## Bi1 In2 Se1 [R-3m]
RPA@r2SCAN results
remark: doubtful: it includes the strain energy of another functional's geometry
energy relative to the C2/m order: 34.45 meV/atom

## cubic perovskite strontium ferrate(IV), (001) plane strained biaxially by -1%
DFT (r2SCAN) results
magnetic moment: 0.78 μB/atom
expt.: unstrained SrFeO3 (Pm-3m): saturation moment per atom 0.7 μB (in a saturating field, 4 K, pulsed-field magnetization along [111])

## F6 Mo1 Sr1 [C2/m]
v2-sregTM results
density of states within about 0.2 eV of the Fermi level: 0.696 states/eV per atom
spin polarisation near the Fermi level: 100 %
largest spin moment on one atom: 1.693 μB

## Br6 Ga1 K1 [P1], -2% [001] uniaxial strain
DFT (LDA) results
remark: doubtful: the k-points may have missed a band edge, or a crossing of bands
electron effective mass: 2.83 m_e